Simulation summary

In the lab, HgPd (P4/mmm) shows a density of 14.88 g/cm³ (potarite, measured on natural mineral) and a = 3.027, c = 3.697 Å (296 K, powder XRD). We ran PBEsol on L10 HgPd and found that its ρ is 14.93 g cm⁻³, its average nearest-neighbor distance is 2.840 angstrom, its cell parameter a is 3.017 angstrom, its lattice constant c is 3.750 angstrom and its ⟨d_NN⟩ (Hg site, 12-fold coordination) is 2.899 angstrom.